Task: estimate the WC result for MgCdZn3Se5 in R3m (remark: doubtful: it includes the strain energy of another functional's geometry).
Answer: formation energy from the elements -0.73 eV/atom

Q: What does rev-vdW-DF2 give for an ultrathin sheet of orthorhombic WSeTe in Imm2 (1 layer thick)?
A: The mean nearest-neighbor separation is 2.606 Å, the distance between the outermost atomic planes is 3.691 Å, the unit-cell parameter a is 3.424 Å and the lattice parameter b is 5.916 Å.

Q: What does DFT (PBE) give for a rhombohedral PtPd2Bi3(11-20) slab in R-3c (11.2 Å thick film)?
A: The calculated bandgap is 0.00 eV.

Q: What does r²SCAN+rVV10 give for orthorhombic Na2Se2S in Cmc2_1?
A: The formation energy from the elements is -0.79 eV/atom.

Task: estimate the MEAM (force field) result for a monoclinic Li4Mg(100) slab in C2/m (13.7 Å thick film).
Answer: E_surf 0.42 J m⁻²

Q: What does PET-OMat-S+D3(BJ) (machine-learned potential) give for a neutral Zn vacancy in ZnSiN2 in R3m (28-atom cell, from the pure elements)?
A: The E_f is 3.60 eV.

Q: What does DFT-LDA give for Ge at the P position (site 3 of 3) in monoclinic ordered GaP0.5As0.5 in C2 (1 of 9 replaced) (remark: doubtful: it includes the strain energy of another functional's geometry)?
A: The energy of substitution is 1.31 eV.

Q: What does DFT (PBE) give for a tetragonal hafnium(IV) oxide(100) slab (3.5 Å thick film) (remark: doubtful: it includes the strain energy of another functional's geometry)?
A: The E_surf is 1.04 J m⁻².

Q: What does DFT (PBEsol) give for the (100) surface of MgGaN in P4/nmm (7.9 Å film)?
A: The N(E) within ~0.2 eV of EF is 0.191 states/eV per atom.

Q: What does DFT (PBEsol) give for rhombohedral copper indium selenide in R3m?
A: The unit-cell parameter a is 4.075 Å and the c-axis lattice parameter is 19.99 Å.

Task: estimate the AM05 result for a neutral C interstitial in TiNb2Al9 in C2/m (36-atom cell).
Answer: N(E) within ~0.4 eV of EF 0.232 states/eV per atom

Task: estimate the DFT (PBEsol) result for a (110)-oriented film of barium yttrium niobate (roughly 9 Å in thickness, outermost O sites occupied by Se) (remark: doubtful).
Answer: N(E) within ~0.2 eV of EF 0.406 states/eV per atom

Q: What does DFT (PBEsol) give for beta-quartz germanium(IV) oxide in P6_222?
A: The cell volume per atom is 16.4 Å³/atom.
As measured, GeO2 (P42/mnm) has a volume of 9.21 Å³/atom (diffraction).

Task: estimate the DFT-LDA result for ZnIn2Te4 in I-4.
Answer: cell volume per atom 31.3 Å³/atom

Task: estimate the DFT (PBEsol) result for a monoclinic ordered CoGe0.5Si0.5(100) slab in P2_1 (4.5 Å thick film).
Answer: electron work function 4.63 eV

Q: What does DFT (PBEsol) give for a neutral vacancy in cubic elemental ruthenium in Fm-3m (27-atom simulation cell, with respect to the elemental phases)?
A: The E_f is 2.78 eV.

Task: estimate the MACE-MPA-0 (machine-learned potential) result for tetragonal Cs2LiSbCl6 in P4/mmm.
Answer: cell volume per atom 31.6 Å³/atom

Q: What does DFT (PBE) give for trigonal TiCuAl in P3m1?
A: The formation energy from the elements is -0.07 eV/atom.

Q: What does DFT (PBE) give for Nb at the Ti position (site 1 of 2) in cubic Ti4Co4SbAs3 in P-43m (1 of 8 replaced)?
A: The energy of substitution is 1.38 eV.

Q: What does DFT (PBEsol) give for half-Heusler GdPtBi?
A: The largest local magnetic moment (spin contribution) is 6.813 Bohr magnetons.
Measurements on it find an ordered moment of 7.6 μB (half-Heusler (MgAgAs type), for Gd, 0 K, neutron powder diffraction).

Q: What does DFT-LDA give for a neutral H interstitial defect in cubic caesium aluminate in Fd-3m (32-atom simulation cell)?
A: The maximum host-atom displacement is 0.400 Å.

Task: estimate the DFT (PBEsol) result for a (110)-oriented film of cobalt disilicide (roughly 10 Å in thickness, outermost Co sites occupied by Ni).
Answer: N(E) within ~0.2 eV of EF 0.464 states/eV per atom and spin polarization near EF -12.32 %

Task: estimate the r2SCAN meta-GGA result for a neutral Ti-on-Li antisite in LiTi3S6 in P-3m1 (40-atom cell, from the pure elements) (remark: doubtful: it includes the strain energy of another functional's geometry).
Answer: E_f 0.44 eV

Task: estimate the DFT (PBE) result for CrB-type nickel monoboride.
Answer: N(E) within ~0.2 eV of EF 0.286 states/eV per atom and avg. Fermi velocity vF 4.543 10⁵ m/s

Q: What does PET-OMat-S (machine-learned potential) give for Cd at the Sc position in a sheet of ScBiSb2Se6 (1 of 4 replaced)?
A: The energy of substitution is 3.08 eV.

Q: What does r2SCAN meta-GGA give for rhombohedral ScInO3 in R3c?
A: The formation energy from the elements is -2.81 eV/atom.

Task: estimate the DFT-LDA result for an orthorhombic ordered Zr0.5Ti0.5Si(100) slab in Pmn2_1 (7.5 Å thick film) (remark: doubtful: it includes the strain energy of another functional's geometry).
Answer: E_surf 2.16 J m⁻²

Q: What does PET-OMAD-S (machine-learned potential) give for a tetragonal YPbPSe(110) slab in P4/mmm (5.9 Å thick film)?
A: The E_surf is 0.40 J m⁻².

Q: What does DFT (PBEsol) give for an orthorhombic ordered In0.4Al0.6P(100) slab in Imm2 (8.0 Å thick film)?
A: The mean nearest-neighbor separation is 2.376 Å, the geometric slab thickness excluding atomic radii is 6.617 Å and the separation of the closest pair of atoms is 2.324 Å.

Task: estimate the DFT (PBEsol) result for tetragonal HfNbN2 in P4/mmm (remark: doubtful).
Answer: N(E) within ~0.4 eV of EF 0.419 states/eV per atom

Q: What does PET-MAD-S 1.6+D3(BJ) (machine-learned potential) give for an ultrathin sheet of trigonal SnSSe in P3m1 (1 layer thick)?
A: The cleavage energy Ecl is 0.30 J m⁻².

Task: estimate the HSEsol result for a B1 common salt(110) slab (15.8 Å thick film).
Answer: calculated minimum direct energy gap 5.664 eV
Measurements on bulk NaCl (Fm-3m) find a band gap of 9.0 eV.